Relaxed structures from a DFT study of interstitial K in HfZrO4 (Cmmm)

They can include metastable forms and reference structures, such as a clean host or a free molecule. Learned potentials proposed many of the starting structures, and made any amorphous part.

A periodic cell (Hf12KO48Zr12, charge -3, net moment 2 μB), relaxed in DD-RSH-CAM with forces of up to 0.15 eV/Å left:
73
Lattice="6.855 -6.8707 0 -6.855 -6.8707 0 0 0 -9.7154" pbc="T T T"
O 1.333 -10.274 -9.668
Hf -3.429 -10.182 -9.708
Hf 3.471 -10.157 -9.702
O -4.746 -6.898 -9.686
Hf -0.017 -6.891 -9.702
O -1.333 -3.431 -9.672
O 2.102 -6.747 -9.65
O 1.391 -3.368 -9.613
O 0.009 -12.422 -8.082
Zr 0 -10.352 -8.098
O -3.345 -8.899 -8.088
O 3.448 -8.856 -8.097
O 0.02 -8.219 -8.103
Zr -3.419 -6.749 -8.093
Zr 3.51 -6.744 -8.097
O -0.002 -5.559 -8.091
O -3.429 -4.696 -8.087
O 3.5 -4.68 -8.092
Zr 0.002 -3.449 -8.116
O -0.038 -1.326 -8.1
O -1.305 -10.278 -6.456
Hf -3.435 -10.191 -6.476
O 1.329 -10.229 -6.516
Hf 3.457 -10.145 -6.485
O -4.755 -6.938 -6.501
Hf 0.007 -6.913 -6.498
O -2.047 -6.847 -6.471
O 2.129 -6.797 -6.522
O 4.78 -6.803 -6.461
O -1.324 -3.397 -6.478
O 1.365 -3.375 -6.503
Hf 0.043 -0.065 -6.457
O -3.567 -4.805 -5.152
O 0.098 -12.38 -4.926
Zr 0.04 -10.275 -4.88
O 3.426 -8.893 -4.922
O 0.103 -8.217 -4.861
Zr 3.383 -6.764 -4.882
O 0.131 -5.62 -4.914
O 3.443 -4.704 -4.918
O -3.374 -8.963 -4.845
Zr -3.388 -6.8 -4.775
Zr 0.032 -3.524 -4.817
O -0.098 -1.281 -4.801
O -1.423 -4.133 -3.386
O -4.839 -7.096 -3.256
Hf -3.47 -4.081 -3.27
O 1.469 -3.536 -3.309
Hf 0.079 -13.541 -3.228
O 1.353 -10.462 -3.249
Hf -3.369 -10.259 -3.242
O -1.261 -10.316 -3.234
O -1.974 -7.18 -3.237
Hf 0.011 -6.851 -3.242
O 2.115 -6.828 -3.239
O 4.733 -6.49 -3.231
K -1.834 -1.874 -3.096
Zr -3.395 -6.8 -1.714
Zr 0.091 -3.511 -1.696
O -0.004 -1.235 -1.655
O 0.102 -12.36 -1.557
Zr 0.066 -10.264 -1.595
O -3.407 -8.957 -1.635
O 0.12 -8.211 -1.618
Zr 3.329 -6.732 -1.571
O 0.051 -5.629 -1.586
O 3.414 -4.683 -1.56
O 3.322 -8.849 -1.479
O -3.499 -4.787 -1.378
O -1.299 -10.27 -0.026
Hf -6.805 -6.911 -0.01
O -2.066 -6.858 -0.003
O 4.775 -6.796 -0.027

A periodic cell (Hf12KO48Zr12, charge -1), relaxed in HSE06 with forces of up to 0.12 eV/Å left:
73
Lattice="6.855 -6.8707 0 -6.855 -6.8707 0 0 0 -9.7154" pbc="T T T"
Hf -6.803 -6.894 -9.705
O -2.109 -6.781 -9.646
O 4.839 -6.824 -9.576
O -1.285 -3.529 -9.645
O -1.419 -10.342 -9.54
Zr 0.106 -10.314 -8.162
Zr 3.343 -6.87 -8.15
O 0.104 -12.422 -8.109
O -3.463 -8.956 -8.11
O 3.452 -8.972 -8.134
O 0.017 -8.201 -8.14
Zr -3.461 -6.853 -8.087
O 0.033 -5.559 -8.051
O -3.428 -4.755 -8.052
O 3.334 -4.765 -8.108
Zr 0.061 -3.461 -8.087
O 0.044 -1.344 -8.11
Hf -3.329 -10.302 -6.51
O -1.285 -10.284 -6.51
O 1.387 -10.236 -6.48
Hf 3.46 -10.235 -6.489
O -2.107 -6.959 -6.485
Hf -0.019 -6.955 -6.495
O 2.066 -6.952 -6.486
O -4.791 -6.876 -6.48
O 4.732 -6.881 -6.522
Hf 6.79 -6.872 -6.505
O 1.385 -3.425 -6.482
O -1.293 -3.35 -6.484
O -0.029 -5.505 -4.979
O -3.358 -4.807 -4.973
O 0.006 -12.422 -4.92
O -3.453 -8.987 -4.861
Zr -3.483 -6.924 -4.893
Zr 3.379 -6.858 -4.869
O 3.428 -4.761 -4.925
Zr 0.087 -3.384 -4.895
O 0.043 -1.314 -4.858
Zr 0.064 -10.307 -4.846
O 3.401 -9.012 -4.748
O 0.057 -8.159 -4.742
O -1.403 -10.356 -3.392
O 4.83 -6.868 -3.376
Hf 0.055 -13.68 -3.277
O 1.383 -10.586 -3.323
O -2.122 -6.723 -3.311
Hf -0.077 -6.623 -3.3
O 2.088 -6.605 -3.311
Hf -3.311 -3.672 -3.291
O -1.269 -3.607 -3.316
Hf 3.416 -3.494 -3.26
O -4.737 -6.867 -3.22
O 1.325 -3.425 -3.22
K 1.723 -8.592 -2.154
O -3.419 -8.978 -1.655
O -0.039 -1.307 -1.654
O -0.054 -12.433 -1.602
Zr -0.26 -10.384 -1.594
O 3.886 -9.095 -1.621
O -0.428 -8.111 -1.599
Zr -3.327 -6.925 -1.609
Zr 3.762 -6.804 -1.627
O 0.003 -5.486 -1.59
O -3.405 -4.826 -1.589
O 3.468 -4.745 -1.606
Zr -0.067 -3.379 -1.611
O 1.391 -10.2 -0.083
O 2.101 -6.954 -0.119
O -4.732 -6.891 -0.045
Hf -0.016 -6.844 -0.01
Hf -3.37 -3.463 -0.008
O 1.319 -3.398 -0.045
Hf 3.41 -3.421 -0.011

A periodic cell (Hf12KO48Zr12, charge -1), relaxed in HSE06 with forces of up to 0.18 eV/Å left:
73
Lattice="6.855 -6.8707 0 -6.855 -6.8707 0 0 0 -9.7154" pbc="T T T"
Hf -3.373 -10.282 -9.704
O 1.319 -10.397 -9.643
O -4.712 -6.776 -9.644
O 1.413 -3.48 -9.573
O 2.007 -6.839 -9.535
Zr 3.533 -6.865 -8.16
O -0.003 -12.424 -8.053
Zr -0.038 -10.323 -8.086
O -3.385 -8.96 -8.112
O 3.445 -8.98 -8.138
O -0.034 -8.221 -8.112
Zr -3.362 -6.844 -8.082
O -0.091 -5.539 -8.106
O 3.53 -4.759 -8.108
O -3.393 -4.745 -8.052
Zr -0.083 -3.433 -8.147
O 0.026 -1.329 -8.132
O -1.362 -10.3 -6.479
O 1.325 -10.218 -6.488
Hf 3.413 -10.223 -6.489
O -4.726 -6.955 -6.486
O -2.043 -6.883 -6.481
Hf 0.092 -6.88 -6.512
O 2.14 -6.894 -6.509
O 4.81 -6.94 -6.48
O -1.36 -3.352 -6.488
O 1.31 -3.426 -6.52
Hf 3.368 -3.429 -6.508
Hf 0.027 -0.071 -6.483
O 0.068 -12.367 -4.972
O -3.455 -4.803 -4.978
Zr -0.055 -10.253 -4.897
O -3.385 -8.994 -4.856
O -0.022 -8.19 -4.86
Zr -3.341 -6.923 -4.9
O 0 -5.546 -4.928
O 3.434 -4.754 -4.923
Zr -0.053 -3.446 -4.871
Zr 3.495 -6.871 -4.846
O 3.481 -9.015 -4.741
O -0.024 -1.296 -4.748
O 2.024 -6.817 -3.394
O 1.404 -3.442 -3.38
Hf 0.113 -13.506 -3.296
O 1.306 -10.456 -3.313
Hf -0.014 -6.812 -3.259
O -4.697 -6.696 -3.318
O 4.811 -6.593 -3.324
Hf -3.502 -3.683 -3.304
O -1.339 -3.699 -3.313
Hf 3.485 -3.498 -3.274
O -1.307 -10.312 -3.222
O -2.105 -6.879 -3.223
K -1.704 -1.714 -2.148
O -3.469 -8.998 -1.653
O 0.011 -8.201 -1.655
O 0.028 -12.35 -1.593
Zr 0.103 -10.251 -1.609
O 2.999 -9.069 -1.601
Zr -3.494 -6.928 -1.613
Zr 3.17 -6.793 -1.591
O 0.046 -5.566 -1.606
O -3.428 -4.82 -1.593
O 3.367 -4.741 -1.601
Zr 0.329 -3.499 -1.627
O 0.459 -1.207 -1.623
O 4.817 -6.975 -0.08
O -1.326 -3.352 -0.112
O -1.303 -10.286 -0.046
O -2.111 -6.907 -0.044
Hf -0.02 -6.886 -0.011
Hf -6.799 -6.842 -0.011
Hf -3.442 -3.461 -0.013

A periodic cell (Hf12KO48Zr12, charge -1), relaxed in DD-RSH-CAM with forces of up to 0.12 eV/Å left:
73
Lattice="6.855 -6.8707 0 -6.855 -6.8707 0 0 0 -9.7154" pbc="T T T"
Hf -3.391 -10.272 -9.702
O -1.325 -10.255 -9.676
O -2.095 -6.939 -9.692
O 4.778 -6.926 -9.675
O -1.306 -3.371 -9.691
Hf -0.012 -0.035 -9.701
O 0.039 -12.42 -8.097
Zr 0.051 -10.314 -8.098
O -3.442 -8.96 -8.098
O 3.418 -8.975 -8.096
O 0.034 -8.204 -8.098
Zr 3.401 -6.865 -8.099
Zr -3.425 -6.836 -8.095
O 0.017 -5.55 -8.093
O -3.419 -4.758 -8.092
O 3.413 -4.758 -8.099
Zr 0.023 -3.471 -8.093
O 0.04 -1.347 -8.097
Hf -3.384 -10.274 -6.494
Hf 3.429 -10.257 -6.465
O -1.32 -10.25 -6.514
O 1.347 -10.24 -6.454
O -4.752 -6.913 -6.469
O -2.093 -6.949 -6.496
Hf 0.024 -6.921 -6.468
O 2.106 -6.935 -6.454
O 4.771 -6.927 -6.513
O -1.31 -3.359 -6.495
O 1.35 -3.394 -6.469
Hf -0.018 -0.035 -6.493
O -0.032 -12.421 -4.958
O -0.049 -5.454 -4.983
O -3.354 -4.852 -4.981
O 3.488 -4.758 -4.959
Zr -3.424 -6.966 -4.892
Zr 0.022 -3.34 -4.893
Zr -0.043 -10.338 -4.81
O 3.487 -9.078 -4.766
O -3.414 -9.019 -4.806
O -0.036 -8.094 -4.765
Zr 3.495 -6.841 -4.812
O 0.01 -1.288 -4.805
O 2.059 -6.313 -3.251
Hf 0.067 -13.567 -3.241
O 1.392 -10.866 -3.242
O -1.413 -10.498 -3.246
K 1.727 -8.589 -3.177
O -4.717 -6.862 -3.238
O -2.136 -6.672 -3.243
O 4.865 -6.683 -3.246
Hf -0.096 -6.481 -3.245
Hf -3.305 -3.826 -3.238
O -1.266 -3.637 -3.243
Hf 3.385 -3.612 -3.243
O 1.314 -3.447 -3.239
Zr -0.06 -10.343 -1.663
O 3.531 -9.091 -1.699
O -3.41 -9.02 -1.674
O -0.078 -8.095 -1.697
Zr 3.513 -6.833 -1.663
O 0.011 -1.289 -1.673
Zr -3.417 -6.968 -1.587
Zr 0.015 -3.341 -1.587
O -0.041 -12.423 -1.523
O -0.044 -5.455 -1.501
O -3.357 -4.855 -1.499
O 3.489 -4.756 -1.524
Hf 3.431 -10.262 -0.008
O 1.347 -10.239 -0.032
O -4.749 -6.915 -0.01
Hf 0.021 -6.917 -0.011
O 2.106 -6.945 -0.033
O 1.346 -3.395 -0.009

A periodic cell (Hf12KO48Zr12, charge -1), relaxed in DD-RSH-CAM with forces of up to 0.10 eV/Å left:
73
Lattice="6.855 -6.8707 0 -6.855 -6.8707 0 0 0 -9.7154" pbc="T T T"
O 1.314 -10.385 -9.656
Hf -3.377 -10.289 -9.703
O -4.708 -6.78 -9.652
O 1.414 -3.472 -9.566
O 2.015 -6.836 -9.541
Zr 3.52 -6.87 -8.155
O 0.007 -12.417 -8.052
Zr -0.025 -10.317 -8.088
O -3.381 -8.965 -8.106
O 3.442 -8.984 -8.134
O -0.033 -8.216 -8.107
Zr -3.374 -6.852 -8.087
O -0.088 -5.542 -8.106
O -3.399 -4.751 -8.055
O 3.529 -4.757 -8.106
Zr -0.067 -3.429 -8.145
O 0.024 -1.323 -8.128
O -1.351 -10.302 -6.481
O 1.323 -10.224 -6.486
Hf 3.417 -10.237 -6.498
O -4.724 -6.95 -6.485
O -2.055 -6.878 -6.482
Hf 0.086 -6.872 -6.509
O 2.138 -6.885 -6.511
O 4.802 -6.934 -6.483
O -1.352 -3.363 -6.487
O 1.31 -3.428 -6.518
Hf 3.372 -3.437 -6.504
Hf 0.026 -0.058 -6.492
O 0.071 -12.369 -4.964
O -3.464 -4.802 -4.969
Zr -0.049 -10.25 -4.895
O -3.385 -8.992 -4.862
O -0.028 -8.191 -4.868
Zr -3.348 -6.925 -4.896
Zr 3.483 -6.868 -4.854
O 0.001 -5.55 -4.92
O 3.436 -4.751 -4.916
Zr -0.043 -3.447 -4.869
O 3.477 -9.019 -4.753
O -0.023 -1.29 -4.754
O 2.027 -6.845 -3.396
O 1.402 -3.439 -3.377
Hf 0.12 -13.508 -3.294
O 1.301 -10.443 -3.304
Hf -0.013 -6.819 -3.26
O -4.695 -6.709 -3.311
O 4.803 -6.608 -3.345
Hf -3.511 -3.675 -3.305
O -1.345 -3.695 -3.338
Hf 3.48 -3.49 -3.274
O -1.307 -10.305 -3.229
O -2.107 -6.886 -3.229
K -1.694 -1.716 -2.177
O 0.022 -12.348 -1.598
Zr 0.088 -10.253 -1.608
O 3.031 -9.076 -1.595
O -3.466 -8.996 -1.648
O 0.023 -8.2 -1.649
Zr -3.486 -6.925 -1.61
Zr 3.167 -6.789 -1.6
O 0.028 -5.586 -1.609
O -3.429 -4.818 -1.6
O 3.389 -4.733 -1.604
Zr 0.327 -3.515 -1.625
O 0.44 -1.188 -1.613
O 4.812 -6.955 -0.05
O -1.327 -3.365 -0.086
O -1.301 -10.282 -0.037
O -2.112 -6.908 -0.038
Hf -0.019 -6.88 -0.007
Hf -6.801 -6.837 -0.009
Hf -3.44 -3.465 -0.012

A periodic cell (Hf12KO48Zr12, charge -2, atomic moments summing to 0.8 μB), relaxed in r2SCAN:
73
Lattice="6.855 -6.8707 0 -6.855 -6.8707 0 0 0 -9.7154" pbc="T T T"
Hf -3.504 -10.228 -9.707
O 1.29 -10.2 -9.673
Hf 3.37 -10.101 -9.705
O -4.807 -6.951 -9.682
O -2.057 -6.88 -9.704
Hf 0.001 -6.907 -9.68
O 2.102 -6.861 -9.673
O -1.396 -3.371 -9.712
O 1.287 -3.41 -9.649
O -0.094 -12.441 -8.139
Zr -0.111 -10.35 -8.103
O -3.403 -8.915 -8.088
O 3.46 -8.867 -8.069
O -0.035 -8.216 -8.055
Zr 3.51 -6.756 -8.091
Zr -3.432 -6.75 -8.098
O -0.111 -5.541 -8.094
O -3.416 -4.673 -8.123
O 3.529 -4.679 -8.089
O -0.084 -1.324 -8.057
Zr -0.153 -3.437 -8.038
O 1.289 -10.415 -6.588
O 2.007 -6.673 -6.641
O 1.37 -3.439 -6.604
Hf -3.404 -10.174 -6.47
Hf 3.367 -10.201 -6.5
Hf -0.086 -6.879 -6.485
O -4.797 -6.797 -6.513
O -1.343 -10.27 -6.398
Hf -6.843 -6.862 -6.45
O -2.11 -6.836 -6.432
O 4.721 -6.853 -6.335
O -1.365 -3.341 -6.307
O 2.916 -8.829 -5.131
O -3.488 -4.715 -4.992
O 0.044 -12.371 -4.876
Zr 0.143 -10.254 -4.869
O 0.07 -8.188 -4.866
Zr 3.104 -6.72 -4.928
O 0.124 -5.592 -4.859
O 3.273 -4.656 -4.872
Zr 0.283 -3.503 -4.865
O 0.173 -1.275 -4.87
O -3.5 -8.951 -4.835
Zr -3.479 -6.763 -4.732
K 4.938 -8.734 -4.055
O -1.314 -10.297 -3.269
O -1.998 -7.15 -3.255
Hf 0.02 -13.578 -3.214
O 1.358 -10.465 -3.177
Hf -3.381 -10.254 -3.207
O -4.884 -7.068 -3.161
Hf -0.029 -6.859 -3.204
O 2.048 -6.859 -3.169
O 4.726 -6.565 -3.235
Hf -3.466 -4.004 -3.09
O -1.363 -3.906 -3.12
O 1.364 -3.395 -3.123
O 3.486 -9.014 -1.722
Zr -3.405 -6.8 -1.681
O -0.183 -1.333 -1.704
Zr -0.032 -10.283 -1.598
O -3.418 -8.979 -1.608
O 0.05 -8.209 -1.607
Zr 3.442 -6.85 -1.629
O 3.378 -4.721 -1.577
Zr -0.035 -3.474 -1.577
O 0.047 -12.404 -1.539
O 0.037 -5.588 -1.548
O -3.551 -4.808 -1.242
O -1.393 -10.286 -0.037
O 4.778 -6.863 -0.026
Hf 0.017 -0.082 0
